Computed values

Within r²SCAN, Pb₂HfNbO₆ (R3m) is found to have a density of 9.345 g/cm³, an average nearest-neighbour interatomic distance of 2.139 Å, a cell length a of 5.797 Å, a cell parameter along the c axis of 14.32 Å and an average nearest-neighbor distance at the 6-coordinate Hf site of 2.088 Å.
Within WC, Au3Cu (Pm-3m) (-1.5% uniaxial strain along [111]) is found to have a V/N of 15.7 Å³ per atom. When unstrained Au3Cu (Pm-3m) is measured, the volume is 15.58 Å³/atom (diffraction).